ZnGa2SnN4 (Pmm2)
functional: r2SCANh
calculated E_gap: 0.94 eV

cubic TaAlPt4 (F-43m)
functional: r2SCAN+rVV10
calculated E_gap: 0.00 eV

SrCuZn2Ga (Imm2)
functional: DFT (r2SCAN)
calculated E_gap: 0.00 eV

tetragonal HfZr4Cu (P4/mmm), on the lattice of HfZr4Ag
functional: hybrid DFT (HSE06)
calculated E_gap: 0.00 eV

trigonal Al2GaP3Ge3S3 (P31m)
functional: HSE06+D3(BJ)
calculated E_gap: 1.29 eV

CuIrNi2Al4 (Pmm2)
functional: hybrid DFT (HSE06)
calculated E_gap: 0.00 eV

trigonal ScGaWO6 (P-31c)
functional: DFT (LDA)
calculated E_gap: 2.15 eV

normal spinel MgAl2O4, +0.8% uniaxial strain along [110]
functional: HSE12s
calculated E_gap: 7.52 eV

orthorhombic Cs2SeS2 (Cmc21)
functional: r2SCAN+D3(BJ)-ATM
calculated E_gap: 1.44 eV

ZrSnO4 (P-421m), 2 + 2 superlattice
functional: GW (G₀W₀@r2SCAN)
calculated E_gap: 4.59 eV

triclinic CuBiW2O8 (P1)
functional: HSEsol
calculated E_gap: 2.51 eV
experimental value: band gap 1.8 eV (powder, UV-visible absorption)

tetragonal TaNi6Sn (P4/mmm)
functional: rVV10
calculated E_gap: 0.00 eV

Br (R-3m)
functional: r2SCAN+D3(BJ)
remark: doubtful: two programs disagree under rVV10
calculated E_gap: 0.68 eV

alpha-SnS (Pnma), -2.25% uniaxial strain along [010], other dimensions held
functional: DFT (LDA)
remark: doubtful: it relaxed to a cell whose proportions differ from the given one's by over 8%
calculated E_gap: 0.11 eV
experimental value: unstrained SnS (Pnma): band gap 1.1 eV

tetragonal Nb5W3 (P4/mmm)
functional: hybrid DFT (HSE06)
calculated E_gap: 0.00 eV

tetragonal Cd2AgZn (P4mm)
functional: hybrid DFT (HSE06)
calculated E_gap: 0.00 eV

Be4Se3O (P-43m), +2% uniaxial strain along [110]
functional: hybrid DFT (HSE06)
calculated E_gap: 2.41 eV

Ca2Zn5O7 (R3m)
functional: HISS
calculated E_gap: 3.23 eV

cubic BeO2 (Pa-3), +2% biaxial strain in the (001) plane
functional: rMS-RPBEl
calculated E_gap: 4.33 eV

cubic ordered Ge0.5Si2.5N4 (F-43m), +1.6% uniaxial strain along [111], other dimensions held
functional: RS-DDH
calculated E_gap: 5.00 eV

tetragonal TiO2 (I4/mmm)
functional: evGW@r2SCAN
calculated E_gap: 7.37 eV
experimental value: TiO2 (phase not stated): band gap 3.0 eV (bulk)

rhombohedral LiLu2NbO6 (R3), on the lattice of LiSc2NbO6
functional: DD-r2SCANH
calculated E_gap: 6.46 eV

cubic BNbO4 (F-43m)
functional: DFT-PBEsol
calculated E_gap: 4.47 eV

Ta3RuCN3 (Pm)
functional: hybrid DFT (HSE06)
calculated E_gap: 0.00 eV